Simulation summary

SCAN gives rutile VO2 in P42/mnm (+2.4% uniaxial strain along [110]) a total magnetic moment per atom of 0.33 μB/atom.
hybrid DFT (HSE06) predicts that tetragonal Fe-Ni-Cu compound FeNiCu2 in I-4m2 (remark: doubtful: it includes the strain energy of another functional's geometry) has an E_f of 0.06 eV/atom.
DFT (PBEsol) gives monoclinic Cs2CoSeSF in Cm (ε = +2% along [11-20], all other strain components zero) (remark: doubtful) an electron effective mass of 0.82 mₑ.
vdW-DF3-opt1 gives cubic W in Pm-3n a ν_VRH of 0.309, a polycrystalline longitudinal elastic wave velocity v_l of 5.117 km s⁻¹, a speed of sound (shear waves, polycrystal) of 2.688 km s⁻¹ and a Debye temperature derived from elastic moduli of 354.8 K. Experimentally, W (Im-3m) has a transverse speed of sound of 2887 m/s, or 2.887 km/s (293 K) and a Debye temperature of 383 K (compiled low-temperature limit). Experimentally, W (Pm-3n) has a longitudinal speed of sound of 4.907 km/s (film, picosecond ultrasonics). Experimentally, W (bcc alpha-W, Im-3m) has a Poisson's ratio of 0.288 (surface Brillouin spectroscopy).